Calculated properties

orthorhombic MnRb<sub>2</sub>Se<sub>2</sub> [Ibam], +2.4% equibiaxial strain in (100) by PBE → largest on-site spin moment 4.194 μB, energy relative to the unstrained structure 3.837 meV/atom, mean in-plane normal stress in the tension-positive convention 0.715 GPa
hexagonal MnTe [P6<sub>3</sub>/mmc], +3.6% equibiaxial strain in (0001) by HSE06 → largest on-site spin moment 4.320 μB [measured: MnTe (P63/mmc): ordered moment 4.62 μB (for Mn, at 2 K, by neutron diffraction, on a single crystal)]
rhombohedral MnS [R-3m], -0.8% [0001] uniaxial strain by revPBE+U → largest on-site spin moment 4.513 μB [measured: unstrained MnS (α, Fm-3m): ordered moment 5 μB (for Mn, low temperature, neutron diffraction)]
hexagonal Ga<sub>2</sub>Co<sub>4</sub>O<sub>7</sub> [P6<sub>3</sub>/mmc] by PBE+U → largest on-site spin moment 2.670 μB
NbCrSe<sub>4</sub>, sheet, both in-plane lattice constants changed by +1.2% by HSE06 → largest on-site spin moment 3.031 μB
orthorhombic IrVSi [Pnma] by PBE → largest on-site spin moment 0.000 μB
triclinic Mn<sub>7</sub>Ca<sub>2</sub>F<sub>18</sub> [P-1] by r2SCAN → largest on-site spin moment 4.620 μB
tetragonal MnSe [I-4m2], +1% equibiaxial strain in (110) by SCAN → largest on-site spin moment 4.178 μB
orthorhombic MnNaAsO<sub>4</sub> [Pnma], applied [010]–[100] shear of +1.2% by PBE (remark: not the ground state) → largest on-site spin moment 4.101 μB, energy relative to the unstrained structure 0.159 meV/atom, tangential stress 0.343 GPa
monoclinic CrCuOS [Pm] by BLYP → largest on-site spin moment 2.775 μB
NiO [R-3m] by PBE+U → largest on-site spin moment 1.751 μB [measured: ordered moment 2 μB (rhombohedral, for Ni, neutron diffraction)]
cubic Pb<sub>4</sub>Ir<sub>4</sub>Eu<sub>3</sub> [I-43m] by PBE+U → largest on-site spin moment 6.760 μB